{"formula": "CrB-type tantalum monoboride", "case": "(001)-plane biaxial strain: +0.8%", "xc": "HSEsol", "frequency of the lowest Γ-point optical mode (negative values denote imaginary frequencies) [cm^-1]": 165.6}
{"formula": "Rb2HfCl4Br2", "sg": "I4/m", "xc": "PET-OMat-S+D3(BJ) (machine-learned potential)", "remark": "without LO-TO splitting", "highest optical phonon frequency at Γ [cm^-1]": 309}
{"formula": "Cd4GeS5", "sg": "I4/mmm", "xc": "PBEsol", "E_f [eV per atom]": -0.51}
{"formula": "ZrRu4Ga3", "sg": "P4/mmm", "xc": "PBEsol", "remark": "without LO-TO splitting", "highest optical phonon frequency at Γ [cm^-1]": 258}
{"formula": "Ti2Mo", "sg": "I4/mmm", "xc": "HSE06", "E_f [eV per atom]": -0.01}
{"formula": "Cs2PoI6", "sg": "I4/m", "case": "(001)-plane biaxial strain: +3%", "xc": "r²SCAN", "V/N [Å³/atom]": 49.2, "expt.": "unstrained Cs2PoI6 (Fm-3m): volume 45.52 Å³/atom (diffraction)"}
{"formula": "ScKS2", "sg": "R-3m", "xc": "PBEsol on HSE06 bands+SOC", "directionally averaged electron mobility at 300 K [cm2/V·s]": 30.58, "basal-plane electron mobility at 300 K [cm2/V·s]": 34.91, "c-axis component of the electron mobility tensor at 300 K [cm2/V·s]": 21.92}
{"formula": "ordered Ba0.5Ca0.5AgAs", "sg": "P-3m1", "case": "(11-20)-plane biaxial strain: +2%", "xc": "optB88-vdW", "remark": "doubtful: differences from other cells or methods may come from unequal k-meshes, smearings or other settings", "frequency of the lowest Γ-point optical mode (negative values denote imaginary frequencies) [cm^-1]": 28.98}
{"formula": "magnesium tin nitride (MgSnN2)", "sg": "Cm", "xc": "LDA", "average electron effective mass [mₑ]": 0.11}
{"formula": "ordered Cd0.5Hg0.5TlCl", "sg": "P-4m2", "xc": "HSE06", "theoretical energy band gap [eV]": 0.00}
{"formula": "YGe2TaO8", "sg": "I-4", "xc": "r²SCAN", "density [g/cm³]": 7.106, "⟨dNN⟩ [Å]": 1.834, "unit-cell parameter a [Å]": 4.868, "cell length c [Å]": 10.71, "avg. NN distance at the Y site (8 neighbors) [Å]": 2.310}
{"formula": "RaPdCl6", "sg": "R-3m", "xc": "PET-MAD-S 1.6 (machine-learned potential)", "bulk modulus [GPa]": 22}
{"formula": "TiMo2Si6", "sg": "C222", "xc": "r2SCAN+SOC", "V/N [Å³/atom]": 13.5}
{"formula": "stannous chloride (SnCl2)", "sg": "C2/m", "case": "(100)-plane biaxial strain: +1.2%", "xc": "HSE06", "theoretical smallest direct gap [eV]": 3.231, "expt.": "unstrained SnCl2 (Pnma): band gap 3.9 eV"}
{"formula": "TiRuNiAl", "sg": "F-43m", "xc": "HSE06", "mean Fermi velocity ⟨vF⟩ [10⁵ m/s]": 4.172, "elastic stiffness constant C11 [GPa]": 173.0, "elastic stiffness constant C12 [GPa]": 223.5, "elastic stiffness constant C44 [GPa]": 119.1}
{"formula": "ZnInAlSe3Te", "sg": "P1", "xc": "r2SCAN0", "theoretical smallest direct gap [eV]": 3.039}